| Compound | Symmetry | System | Theory | Remark | Result | experiment |
|---|---|---|---|---|---|---|
| O | P42/mnm | at 1.5 GPa | HSE06+D3 | - | unit-cell parameter c 3.354 Å; mass per unit volume 1.693 g/cm^3 | O2 (γ, cubic, Pm-3n) at ambient pressure: density 1.32 g/cm³ (48 K, X-ray) |
| TiPd2 | I4/mmm | +2% uniaxial strain along [100] | DFT-r2SCAN | - | unit-cell parameter c 8.722 Å; mass per unit volume 9.521 g/cm^3; mean nearest-neighbour distance 2.663 Å; shortest center-to-vertex distance in the Pd coordination polyhedron 2.663 Å; maximum distance from Pd to its first-shell neighbors 3.312 Å; strain averaged over the two transverse directions -1.198 % | unstrained TiPd2 (MoSi2 type, I4/mmm): a = 3.24, c = 8.48 Å |
| trigonal ordered Sn0.6Ge0.4Se2 | P-3m1 | - | rVV10 | doubtful | unit-cell parameter c 28.86 Å | - |
| hexagonal CaS | P63/mmc | +0.5% [11-20] uniaxial strain | DFT-r2SCAN | - | unit-cell parameter c 6.904 Å; mass per unit volume 2.542 g/cm^3; mean nearest-neighbour distance 2.866 Å; shortest center-to-vertex distance in the S coordination polyhedron 2.866 Å; maximum distance from S to its first-shell neighbors 2.871 Å; strain averaged over the two transverse directions -0.113 % | unstrained CaS (cubic, Fm-3m): density 2.6 g/cm³ |
| rhombohedral CdCN2 | R-3m | under biaxial strain of +1.6% in the (11-20) plane | DFT-HSE06 | - | unit-cell parameter c 14.76 Å; mass per unit volume 4.648 g/cm^3; mean nearest-neighbour distance 1.518 Å; shortest center-to-vertex distance in the N coordination polyhedron 1.228 Å; maximum distance from N to its first-shell neighbors 1.228 Å; relative change in the (11-20) interplanar spacing -1.719 % | unstrained CdCN2 (R-3m): a = 3.532, c = 14.555 Å (diffraction) |
| hexagonal Ni2Ge | P63/mmc | under biaxial strain of +1% in the (11-20) plane | DFT-r2SCAN | - | unit-cell parameter c 5.082 Å; mass per unit volume 9.061 g/cm^3; mean nearest-neighbour distance 2.375 Å; shortest center-to-vertex distance in the Ge coordination polyhedron 2.292 Å; maximum distance from Ge to its first-shell neighbors 2.672 Å; relative change in the (11-20) interplanar spacing -1.076 % | unstrained Ni2Ge (NiAs type, P63/mmc): a = 3.95, c = 5.04 Å (composition may deviate from nominal) |
| GaAlO2 | R-3m | -2.4% uniaxial strain along [1-100] | DFT-r2SCAN | - | unit-cell parameter c 18.22 Å; mass per unit volume 5.276 g/cm^3; mean nearest-neighbour distance 1.910 Å; shortest center-to-vertex distance in the Al coordination polyhedron 1.864 Å; maximum distance from Al to its first-shell neighbors 1.891 Å; strain averaged over the two transverse directions 0.389 % | - |
| tetragonal ScHfTaO6 | P42nm | +3% [100] uniaxial strain | DFT-r2SCAN | - | unit-cell parameter c 9.445 Å; mass per unit volume 7.590 g/cm^3; mean nearest-neighbour distance 2.017 Å; shortest center-to-vertex distance in the Sc coordination polyhedron 2.114 Å; maximum distance from Sc to its first-shell neighbors 2.127 Å; strain averaged over the two transverse directions -1.119 % | - |